Calculated properties

RPBE gives B6P in R-3m a calculated least direct gap of 2.53 eV.
evGW0 predicts that marcasite-type OsP2 (on the r2SCAN structure) has a calculated least direct gap of 1.53 eV.
LC-ωPBE predicts that NaAsS2 in P2_1/c (on the r2SCAN structure) has a calculated least direct gap of 6.53 eV. Experiment gives it a band gap of 2.23 eV.
DFT-LDA predicts that the potassium gadolinium fluoride K3GdF6 in P2_1/c has a calculated least direct gap of 5.30 eV.